Computed values

At the SevenNet-l3i5+D3(BJ) (machine-learned potential) level, tetradymite-type Sb2SeTe2 (R-3m) (remark: without LO-TO splitting) shows a highest optical phonon frequency at Γ of 186 cm^-1. In experiments on Sb2SeTe2 (R-3m), the highest zone-centre phonon is 168 cm⁻¹ (rhombohedral tetradymite-type, 300 K, polarised micro-Raman).